Simulation summary

* hafnon (hafnium silicate), under 20 GPa: DFT-PBEsol volume 9.9 Å³ per atom; vs experiment: HfSiO4 (I41/amd) at ambient pressure: volume 10.73 Å³/atom (diffraction)
* MgSnPAs [Cc]: DFT (LDA) formation energy -0.29 eV per atom
* Sr<sub>2</sub>Ca<sub>2</sub>AsS<sub>2</sub>Cl [Imm2]: PET-MAD-S 1.6 (machine-learned potential) (remark: without LO-TO splitting) highest zone-center phonon 233 cm⁻¹
* Mg<sub>2</sub>Al<sub>2</sub>S<sub>3</sub>Te<sub>2</sub> [P-3m1], under 3 GPa: HSE06+D3 lattice constant a 3.860 Å, lattice constant c 15.53 Å, density 3.762 g/cm³, mean distance to the nearest neighbour 2.391 Å, shortest distance from Te to its first shell of neighbours 2.588 Å, longest distance from Te to its first shell of neighbours 2.588 Å